According to HSE06, lithium replacing magnesium (site 2 of 2) in ordered Mg2Ge0.5Sn0.5O4 [P3m1] (sublattice concentration 1/8) has a calculated largest energy gap near the Fermi level of 3.611 eV, a calculated gap between the highest occupied and lowest unoccupied levels of 0.000 eV, a cell spin magnetic moment of 1 μB and a maximum site-projected spin moment of 0.252 μB.

At the LDA level, ordered Hf0.5Zr0.5O2 [Pmn2_1] shows a calculated largest energy gap near the Fermi level of 3.662 eV and a calculated gap between the highest occupied and lowest unoccupied levels of 3.662 eV.

At the r2SCAN level, ordered Mg0.5Cd0.5Al2O4 [F-43m] shows a calculated largest energy gap near the Fermi level of 4.330 eV and a calculated gap between the highest occupied and lowest unoccupied levels of 4.330 eV.

At the HSE06 level, the neutral oxygen vacancy (next to 1 Ga and 3 In) in ordered InGa0.5Al0.5O3 [P-6m2] (calculated in a cell of 30 atoms) shows a calculated largest energy gap near the Fermi level of 1.379 eV and a calculated gap between the highest occupied and lowest unoccupied levels of 1.368 eV.

According to PBE+D3(BJ), GaS [R-3m] has a calculated largest energy gap near the Fermi level of 1.430 eV and a calculated gap between the highest occupied and lowest unoccupied levels of 1.430 eV. In experiments on GaS (3-layer polytype, R-3m), the band gap is 2.55 eV (film, room-temperature photoluminescence).

According to PBE, MgCdTe2 [P-4m2] has a calculated largest energy gap near the Fermi level of 1.374 eV and a calculated gap between the highest occupied and lowest unoccupied levels of 1.374 eV.

According to r2SCAN, lead replacing lithium in ordered Na0.5Li0.5Ba0.75Sr0.25H3 [P-4m2] (sublattice concentration 1/4) (remark: doubtful: the moment doesn't fit the electron count, so bands are partly filled on this k-mesh) has a calculated largest energy gap near the Fermi level of 1.576 eV and a calculated gap between the highest occupied and lowest unoccupied levels of 0.000 eV.

At the AM05 level, In3ScAl2N6 [P31m] shows a calculated largest energy gap near the Fermi level of 1.364 eV and a calculated gap between the highest occupied and lowest unoccupied levels of 1.364 eV.

According to r2SCAN, MgCdZnS3 [P3m1] has a calculated largest energy gap near the Fermi level of 2.120 eV and a calculated gap between the highest occupied and lowest unoccupied levels of 2.120 eV.

At the LDA level, ordered KBr0.5Cl0.5 [P4/mmm] shows a calculated largest energy gap near the Fermi level of 4.102 eV and a calculated gap between the highest occupied and lowest unoccupied levels of 4.102 eV.

At the r2SCAN level, MgGaAlO4 [Imma] shows a calculated largest energy gap near the Fermi level of 4.435 eV and a calculated gap between the highest occupied and lowest unoccupied levels of 4.435 eV.

At the HSEsol level, CaSO4 [Pmn21] shows a calculated largest energy gap near the Fermi level of 7.732 eV and a calculated gap between the highest occupied and lowest unoccupied levels of 7.732 eV.

According to PBE, Cs2AgBiCl6 double perovskite has a calculated largest energy gap near the Fermi level of 1.841 eV and a calculated gap between the highest occupied and lowest unoccupied levels of 1.841 eV. In the lab, Cs2AgBiCl6 (Fm-3m) shows a band gap of 2.8 eV (indirect).

According to PBE, a neutral Ge interstitial in Ge3Si3N8 [P-6] (28-atom cell) has a calculated largest energy gap near the Fermi level of 2.718 eV and a calculated gap between the highest occupied and lowest unoccupied levels of 0.173 eV.

According to r2SCAN+rVV10, boron replacing carbon in monoclinic Na2CO3 (sublattice concentration 1/8) has a calculated largest energy gap near the Fermi level of 4.133 eV and a calculated gap between the highest occupied and lowest unoccupied levels of 0.204 eV.

At the r2SCAN level, titanium replacing antimony in a sheet of SnSb2Te4 (sublattice concentration 1/8) (remark: doubtful: the run may have ended in a false, metastable or unconverged electronic or spin state) shows a calculated largest energy gap near the Fermi level of 0.245 eV and a calculated gap between the highest occupied and lowest unoccupied levels of 0.245 eV.